Calculated properties

Within PET-OMAD-S (machine-learned potential), ZrGeC$_{2}$ in P3m1, #156 is found to have a lowest optical phonon at the zone centre (negative if imaginary) of 106.3 cm⁻¹, a mean lattice thermal conductivity at 300 K of 39.27 W/(m K), a lattice thermal conductivity across the c axis at 300 K of 47.10 W/(m K), a lattice thermal conductivity along the c axis at 300 K of 23.59 W/(m K) and a mean lattice thermal conductivity at 300 K with a single isotope of each element of 45.15 W/(m K).
MgLiBi in F$\bar{4}$3m, #216 was studied in DFT-LDA, where its formation energy equals -0.33 eV/atom.
As measured, unstrained C (Fd-3m) has a volume of 5.67 Å³/atom (313 K, diffraction). Within GFN1-xTB (tight binding), cubic diamond (C) (-2% isotropic strain within the (001) plane) is found to have a volume of 5.4 Å³/atom.
In experiments on BaF2 (cubic fluorite, Fm-3m) at ambient pressure, the band gap is 11.0 eV. Within HSE06 hybrid DFT, cubic BaF2 in Fm-3m (at 2.5 GPa) is found to have a calculated band gap of 9.01 eV.
Within GGA-PBEsol, ordered AlP$_{0.5}$As$_{0.5}$ in P3m1, #156 (+2.4% isotropic strain within the (0001) plane) is found to have a shear modulus (Hill average) of 40.46 GPa, a Young's modulus (Hill average) of 101.2 GPa, an elastic constant C11 of 124.5 GPa, an elastic constant C12 of 42.90 GPa and an elastic constant C13 of 32.60 GPa.
Within GGA-PBE, fluorite-type LaH$_{2}$ in Fm$\bar{3}$m, #225 (remark: without LO-TO splitting) is found to have a highest zone-center phonon of 946 cm-1.
In the lab, unstrained Li2Se (Fm-3m) shows a density of 2.91 g/cm³. antifluorite Li$_{2}$Se (+0.5% isotropic strain within the (001) plane) was studied in GGA-PBEsol, where its density equals 2.911 g/cm³, its mean distance to the nearest neighbour equals 2.581 Å, its shortest distance from Se to its first shell of neighbours equals 2.581 Å, its longest distance from Se to its first shell of neighbours equals 2.581 Å and its strain normal to the (001) plane equals -0.267 %.
Within GGA-PBEsol, Sc$_{3}$TiN$_{4}$ in Pm$\bar{3}$m, #221 is found to have a shear modulus (Hill average) of 183.3 GPa, a Young's modulus (Hill average) of 436.0 GPa, a highest zone-centre vibration of the computed cell of 569.2 cm⁻¹, an energy of mixing from TiN and ScN in the Fm-3m structure of 11.78 meV/atom, a Poisson's ratio (Hill average) of 0.189 and a longitudinal speed of sound in a polycrystal of 10.13 km/s.
When unstrained CdTe (F-43m) is measured, the highest zone-centre phonon is 141 cm⁻¹ (Raman scattering). zinc-blende CdTe in F-43m (+2% biaxial strain in the (001) plane, other dimensions held) was studied in PET-MAD-S 1.6 (machine-learned potential) (remark: without LO-TO splitting), where its highest zone-center phonon equals 125 cm-1.
In the lab, SrHCl (P4/nmm) shows a = 4.1, c = 6.961 Å (diffraction) and a density of 3.48 g/cm³ (PbClF type, 298 K). Within GGA-PBEsol, SrHCl in P4/nmm is found to have a lattice constant a of 4.057 Å, a lattice constant c of 6.871 Å, a density of 3.643 g/cm³, a mean distance to the nearest neighbour of 2.655 Å and a mean distance from Cl to its 9 nearest neighbours of 3.092 Å.
NbVC in P3m1, #156 was studied in r2SCAN meta-GGA, where its elastic constant C13 equals 123.4 GPa, its elastic constant C33 equals 433.9 GPa, its elastic constant C44 equals 70.00 GPa, its Drude plasma energy (mean over directions) equals 2.788 eV, its Drude plasma energy (in the basal plane) equals 2.683 eV and its resistivity times mean free path, ρλ (mean over directions) equals 24.09 10⁻¹⁶ Ω m².
As measured, CdS (P63mc) has a bulk modulus of 62 GPa. Within GGA-PBEsol, wurtzite CdS in P63mc is found to have a bulk modulus of 62 GPa.
Al$_{2}$GaP$_{2}$As in I$\bar{4}$m2, #119 was studied in GFN1-xTB (tight binding), where its shear modulus (Hill average) equals 35.08 GPa, its Young's modulus (Hill average) equals 89.85 GPa, its elastic constant C11 equals 122.9 GPa, its elastic constant C12 equals 29.57 GPa, its elastic constant C13 equals 52.69 GPa and its elastic constant C33 equals 98.28 GPa.
InBP$_{2}$ in P3m1, #156 was studied in GGA-PBE, where its lowest optical phonon at the zone centre (negative if imaginary) equals 81.17 cm⁻¹.
MgTe in F$\bar{4}$3m, #216 was studied in GGA-PBEsol, where its electron effective mass equals 0.17 m_e.
Within GGA-PBEsol, NbFeAs in F$\bar{4}$3m, #216 is found to have a hole mass (harmonic mean over directions) of 0.897 m_e, a shear modulus (Hill average) of 103.4 GPa, a Young's modulus (Hill average) of 266.2 GPa, an elastic constant C11 of 356.4 GPa and an elastic constant C12 of 135.2 GPa.